Task: estimate the PBE+D3(BJ) result for an ultrathin sheet of rhombohedral Bi2SeTe2 (R-3m, No. 166) (2 layers).
Answer: computed smallest direct gap 0.554 eV
As measured, bulk Bi2SeTe2 (kawazulite, rhombohedral tetradymite-type, R-3m) has a band gap of 0.3 eV (single crystal, 295 K, infrared reflectance with Kramers-Kronig analysis).

Q: What does DFT-r2SCAN give for tetragonal ordered Mg0.2Zn0.8O (I-4, No. 82)?
A: The hole mass (harmonic mean over directions) is 0.710 m_e.

Q: What does DFT-PBE give for the (001) surface of bcc Fe (Im-3m) (14.2 Å film)?
A: The surface energy is 2.52 J/m².
In the lab, Fe (α (bcc), Im-3m) shows a mean surface energy of 2.2 J/m².

Task: estimate the DFT-r2SCAN result for the Va_{Cd}[0] defect (site 1 of 3) in monoclinic ordered Cd0.6Zn0.4S0.6Se0.4 (Cm, No. 8) (30-atom cell).
Answer: mean outward shift of the defect site's first shell of neighbours -0.130 Å and largest shift of a host atom 0.134 Å

Task: estimate the DFT-PBE result for the (101) surface of W2B (I4/mcm) (5.4 Å film).
Answer: surface energy 3.36 J/m²

Q: What does GFN1-xTB (tight binding) give for the O_{i}[0] defect in tetragonal germanium (Ge) (I4_1/amd, No. 141) (under +0.5% of biaxial strain in the (001) plane, 32-atom cell) (remark: doubtful)?
A: The density of states within about 0.4 eV of the Fermi level is 0.054 states/eV per atom.

Q: What does DFT-PBEsol give for the Va_{C}[0] defect (site 1 of 3) in orthorhombic C5GeSi6 (Pmm2, No. 25) (48-atom cell, from the pure elements)?
A: The defect formation energy is 3.18 eV.

Q: What does HSE06@PBE give for a w-boron nitride(11-20) slab (12.7 Å film)?
A: The ionization potential is 7.53 eV.